First-principles data

Crystal & Symmetry & Case & Method & Mean atomic volume [Å3/atom] & lab value \\
\hline
Sb$_{4}$Te$_{3}$Se$_{3}$ & R3m & - & optB86b-vdW & 29.9 & - \\
bismuth magnesium niobium oxide (Bi$_{15}$Mg$_{32}$NbO$_{72}$) & P3 & - & r2SCAN & 11.4 & - \\
Co3Pd4 & C2/m & - & r2SCAN & 13.5 & - \\
indium aluminum oxide (InAlO$_{2}$) & R-3m & - & r²SCAN+rVV10 & 11.6 & - \\
Mg-Cu-Ga compound Mg$_{3}$CuGa$_{3}$ & Imm2 & - & r2SCAN & 17.8 & - \\
strontium silver oxide (SrAg$_{6}$O$_{4}$) & Pnna & - & r2SCAN & 16.4 & volume 16.39 Å³/atom (diffraction) \\
TlSr$_{16}$Co$_{7}$Nb$_{8}$O$_{48}$ & Fm-3m & no spin & r²SCAN+U & 12.1 & - \\
Sc-Pd-Zn compound Sc$_{4}$PdZn$_{3}$ & P4/mmm & - & r2SCAN & 18.3 & - \\
γ-Ca$_{2}$SiO$_{4}$ & - & - & r2SCAN & 13.7 & volume 13.72 Å³/atom (diffraction) \\
Ag$_{2}$ZnSiTe$_{3}$S & Cm & - & r2SCAN & 27.4 & - \\
cadmium vanadium oxide (CdV$_{2}$O$_{6}$) & Pnma & - & r2SCAN & 11.3 & CdV2O6 (C2/m): volume 12.01 Å³/atom (diffraction) \\
SrWO4 & P4/nbm & - & r²SCAN+rVV10 & 14.3 & - \\
nickel zinc germanide (Ni$_{13}$ZnGe$_{8}$) & P3$_{1}$21 & - & r2SCAN & 12.0 & - \\
Ti3CuO & Cmcm & - & r²SCAN+rVV10 & 12.9 & - \\
LuTm7Pb16Sb8O48 & C2 & - & r²SCANh & 14.0 & - \\
gallium aluminum nitride (GaAl$_{2}$N$_{3}$) & Cmc2$_{1}$ & - & HSE06 & 10.7 & - \\
La-Ni compound LaNi & Cmcm & no spin & r2SCAN & 22.7 & - \\
CeB$_{2}$C$_{2}$ & P4/mbm & - & PBEsol & 10.5 & volume 11.19 Å³/atom (diffraction) \\
Ca-Ag compound CaAg$_{2}$ & P6$_{3}$/mmc & - & r2SCAN & 22.0 & CaAg2 (Imma): volume 23.05 Å³/atom (diffraction) \\
C40 NbSi$_{2}$ & - & - & r2SCAN & 14.6 & volume 14.60 Å³/atom (diffraction) \\
gallium tantalum oxide (GaTaO$_{3}$) & C2/m & - & r2SCAN & 17.1 & - \\
NaSr$_{6}$Nb(BO$_{3}$)$_{6}$ & R-3 & - & r2SCAN & 12.6 & - \\
GaBO$_{3}$ & P3$_{1}$21 & - & HSE06 & 11.2 & GaBO3 (R-3c): volume 8.53 Å³/atom (100 K, diffraction) \\
Cu-Zn compound Cu$_{8}$Zn$_{3}$ & C2/m & - & r²SCAN+rVV10 & 11.8 & - \\
Pb7HfSn8Te16 & P1 & - & r²SCANh & 33.0 & - \\
rubidium gadolinium cadmium selenide (RbGdCdSe$_{3}$) & Cmcm & - & r²SCAN+rVV10 & 29.9 & - \\
Ta2TcOs & Fm-3m & - & r2SCAN & 15.9 & - \\
Ti2VIn & Cmcm & - & r2SCAN & 17.6 & - \\
rubidium bismuth selenide (RbBiSe$_{2}$) & R-3m & - & r²SCAN+rVV10 & 31.6 & - \\
SiSe & Cmc2$_{1}$ & - & r2SCAN & 25.6 & - \\
Zn$_{2}$SnSiAs$_{4}$ & I-4 & - & HSE06 & 23.5 & - \\
CaAg2Zn3 & P6/mmm & - & r2SCAN & 18.4 & - \\